With r2SCAN, we obtain for Ba2GaSi (Amm2, #38) a volume of 33.7 Å³ per atom.

With r2SCAN, we obtain for HfTaMoIr (F-43m, #216) a permittivity at 633 nm (ε1) of 9.2 and a permittivity at 633 nm (ε2) of 30.

Calculations on YFe2B2 (I4/mmm, #139) with r2SCAN yield a field gradient Vzz (Y) of -7.68 ×10²¹ V/m², a field gradient's asymmetry (Y) of 0.00, a field gradient Vzz (Fe) of -0.90 ×10²¹ V/m², a field gradient's asymmetry (Fe) of 0.00, a field gradient Vzz (B) of 0.83 ×10²¹ V/m² and a field gradient's asymmetry (B) of 0.00.

Calculations on Li2NH (Pnma) with r2SCAN yield an energy of formation of -0.56 eV per atom. Experimentally, Li2NH (cubic) has a formation enthalpy of -221 kJ/mol, or -0.573 eV/atom (298 K).

Calculations on C6H5NO4S (P21/c, #14) with r2SCAN+rVV10 yield an energy of formation of -0.30 eV per atom.

Calculations on SrCd2UO6 (R3, #146) with r2SCAN yield a volume of 15.1 Å³ per atom.

With r2SCAN+rVV10, we obtain for LuOAt (P4/nmm, #129) a field gradient Vzz (Lu) of 21.9 ×10²¹ V/m², a field gradient's asymmetry (Lu) of 0.00, a quadrupole coupling size (Lu) of 1852 MHz, a highest NQR line (Lu) of 397 MHz, a field gradient Vzz (O) of 0.27 ×10²¹ V/m² and a field gradient's asymmetry (O) of 0.00.

Calculations on Lu2O3 (lutetia) (Ia-3, #206) with r2SCAN yield a shear modulus of 74.8 GPa, a Young's modulus of 195 GPa, a Poisson ratio of 0.30, a density of 9.51 g/cm³, a hydrostatic bulk modulus of 163 GPa and a universal anisotropy index of 0.09. In experiments on it, the shear modulus is 69.31 GPa (Mn2O3 type, polycrystal, 293 K, 96% dense, resonance), the Young's modulus is 180 GPa (cubic), the Poisson's ratio is 0.287 (polycrystal, 95.7% dense, 293 K, sonic resonance), the density is 9.42 g/cm³ (cubic, 293 K) and the bulk modulus is 139 GPa (293 K).

With r2SCAN shifted to the HSE06 gap, we obtain for Sr2MgO2Cl2 (I4/mmm, #139) an onset of direct absorption at 1 per μm of 6.11 eV, a computed onset above band gap of 0.80 eV, an onset of direct absorption at 10 per μm of 7.21 eV, a direct absorption at 589 nm of 0.00 per μm and an efficiency of an ideal solar cell 0.5 μm thick by direct absorption of 0.0 %.

Calculations on SrHfCl6 (R-3, #148) with r2SCAN+rVV10 yield an energy above hull of 12 meV/atom, a cohesive energy of 4.51 eV/atom, a density of 3.59 g/cm³ and a formation energy with spin-orbit coupling of -2.442 eV/atom.

Calculations on BaSrGeS4 (P21/m, #11) with r2SCAN+rVV10 yield a distance to the next valence band of 0.13 eV.

With r2SCAN, we obtain for Y2Cu7Zn3 (P2/m, #10) an energy of formation of -0.27 eV per atom.

Calculations on ScMgIn2 (Cmcm, #63) with r2SCAN yield an interband ε2 (3 eV) of 20 and an interband ε2 (5 eV) of 6.4.

Calculations on ZrTa2Te6 (C2/m, #12) with r2SCAN+rVV10 yield an interband ε2 (0.5 eV) of 24, an interband ε2 (0.75 eV) of 21, an interband ε2 (1 eV) of 18, an interband ε2 (1.25 eV) of 11, an interband ε2 (1.5 eV) of 8.5 and an interband ε2 (2 eV) of 5.8.

Calculations on Nd3TaO7 (C2221, #20) with r2SCAN (remark: 4f levels left out) yield an energy above hull of 0.0 meV/atom, a density of 7.45 g/cm³ and a formation energy with spin-orbit coupling of -3.571 eV/atom.

With r2SCAN+U shifted to the HSE06 gap, we obtain for CoCrSbO6 (P42nm) a refractive index at long wavelengths of 2.45, an electronic permittivity of 5.98, a refractive index at 589 nm of 2.81, a birefringence at long wavelengths of 0.113, a birefringence at 589 nm of 0.254 and an onset of direct absorption at 1 per μm of 2.29 eV.

With HSE06, we obtain for CsMnUTe3 (Cmcm, #63) a computed band gap of 0.57 eV.

Calculations on Y6ZnIn2 (P-62m, #189) with r2SCAN yield a magnetisation of 0.19 T and a spin polarisation at Fermi level of 56 %.

Calculations on TlLa2IO8 (C2/m, #12) with r2SCAN shifted to the HSE06 gap yield a refractive index at 589 nm (along b) of 1.91, a refractive index at 589 nm (at 8° from c) of 2.07 and a refractive index at 589 nm (nearly perpendicular to the bc plane) of 2.13.

Calculations on ScZrCu2 (P4/mmm, #123) with r2SCAN yield a permittivity at 633 nm (ε1) of -3.1 and a permittivity at 633 nm (ε2) of 11.

Calculations on La2MgCoSb (P4/mmm, #123) with r2SCAN+rVV10 yield an electrons per atom (filled shells, La 5d) of 2.4, a band centre from the Fermi level (filled shells, La 5d) of -2.21 eV, an electrons per atom (filled shells, La 4f) of 0.3, a band centre from the Fermi level (filled shells, La 4f) of -1.30 eV, an electrons per atom (filled shells, Co 3d) of 8.0 and a band centre from the Fermi level (filled shells, Co 3d) of -1.83 eV.

With r2SCAN, we obtain for MgIrSn (Pnma, #62) a shear modulus of 41.2 GPa, a Young's modulus of 108 GPa, a Poisson ratio of 0.31, a density of 8.98 g/cm³, a hydrostatic bulk modulus of 87.7 GPa and a universal anisotropy index of 1.1.

With r2SCAN+U, we obtain for RbNa2CeCl6 (R3, #146) an electron density of states mass of 41 m_e, an effective density of conduction states at 300 K of 6.5e+21 per cm³, a distance to the next conduction band of its spin of 0.00 eV, a distance to the conduction bottom of the other spin of 0.84 eV, a hole density of states mass of 25 m_e and an effective density of valence states at 300 K of 3.2e+21 per cm³.

With r2SCAN+rVV10 shifted to the HSE06 gap, we obtain for Li2Tl2GeTe4 (Fmm2) a computed onset above band gap of 0.51 eV, an onset of direct absorption at 10 per μm of 2.03 eV, a direct absorption at 589 nm of 13 per μm and an efficiency of an ideal solar cell 0.5 μm thick by direct absorption of 19.5 %.